Formula; Symmetry; Case; Functional; Remark; Result; experiment
Mg2Pt6B; Fm-3m, no. 225; neutral point defect V_Mg, 36-atom supercell, referenced to the pure elements; PBEsol; -; formation energy 3.75 eV; -
Nb5Se4; I4/m; V substituting for Nb (7-fold site), 1 in 15; SevenNet-l3i5 (machine-learned potential); -; substitution energy 0.14 eV; -
PoHgSe2; C2/m; sheet, 2 layers; LDA; -; ionization energy 5.10 eV; -
ordered Hf0.5Ti1.5Pd; P4mm, no. 99; neutral point defect V_Pd (8-fold site), 24-atom supercell, referenced to the pure elements; MS-B86bl; doubtful: it includes the strain energy of another functional's geometry; formation energy 2.62 eV; -
Fe5Ir; Cmmm, no. 65; -; r2SCAN; -; formation energy -0.12 eV/atom; -
ordered BaHf0.5Zr0.5Sn2O7; C2, no. 5; -; MACE-MPA-0 (machine-learned potential); -; bulk modulus 68 GPa; -
RuZnO4; P2/c, no. 13; -; LDA; -; computed band gap 0.00 eV; -
V3Ru; Fm-3m; (110) surface, 6.3 Å film; PBEsol; -; work function 4.79 eV; -
Rb2ReBr6; Fm-3m, no. 225; -; r2SCAN; not the ground state; largest spin moment on one atom 2.203 μB; -
HfGe2Si3N8; C2/m, no. 12; point defect In_Si (6-fold site), 1 out of 6; PBEsol; -; substitution energy 4.45 eV; -
Hg2SiS4; I-42m, no. 121; -; HSE06; -; computed band gap 2.11 eV; -
Ac2SiBr2; P-3m1, no. 164; 2D sheet, 2-layer stack; HSE06+D3(BJ); -; computed band gap 0.91 eV; -
K2CdSiTe4; I-42m, no. 121; -; r2SCAN; -; volume 33.7 Å³/atom; -
ordered CsFe2Sb1.5P0.5; Amm2, no. 38; -; PET-OMat-S (machine-learned potential); -; elastic Debye temperature 153.4 K; -
RhAg3Zn4(110); P4/mmm, no. 123; 6.5 Å thick film; r2SCAN+D3(BJ)-ATM; doubtful; density of states within about 0.2 eV of the Fermi level 0.305 states/eV per atom; -
ZnRu7Si8; I4/mmm; close pair; r2SCAN+D3(BJ); doubtful; interaction energy of the pair (negative for attraction) -0.204 eV; -
HfSiO4; I41md, no. 109; -; r2SCAN; -; volume 10.1 Å³/atom; HfSiO4 (I41/amd): volume = 10.73 Å³/atom (diffraction)
SrPdSn3; I4mm, no. 107; neutral point defect V_Pd, 25-atom supercell, referenced to the pure elements; HSE06; doubtful: it includes the strain energy of another functional's geometry; formation energy 1.97 eV; -
In7PAsSb5; P1, no. 1; neutral point defect V_Sb (site 3 of 5), 28-atom supercell, referenced to the pure elements; PBEsol; -; formation energy 2.10 eV; -
Ti3NbRu4; P4/mmm, no. 123; -; PET-MAD-S 1.6 (machine-learned potential); -; bulk modulus 165 GPa; -
Al2CoCu2; Fmmm, no. 69; -; r2SCAN; -; "density of states within about 0.4 eV of the Fermi level 0.269 states/eV per atom; spin polarisation near the Fermi level 18.87 %; largest spin moment on one atom 0.784 μB"; -
PbSn3Se4; Cmmm, no. 65; point defect S_Se (next to 1 Pb and 5 Sn), 1 out of 16; PET-MAD-S 1.6 (machine-learned potential); doubtful: the cells may differ in a second way, such as a distortion that only some of them made, so their differences needn't come from the stated change; substitution energy -0.07 eV; -
TiSn3S4Te4; C2, no. 5; -; HSE06; -; density of states within about 0.4 eV of the Fermi level 0.232 states/eV per atom; -
Heusler LiNi2Ge; -; -; r2SCAN-L; -; density of states within about 0.4 eV of the Fermi level 0.592 states/eV per atom; -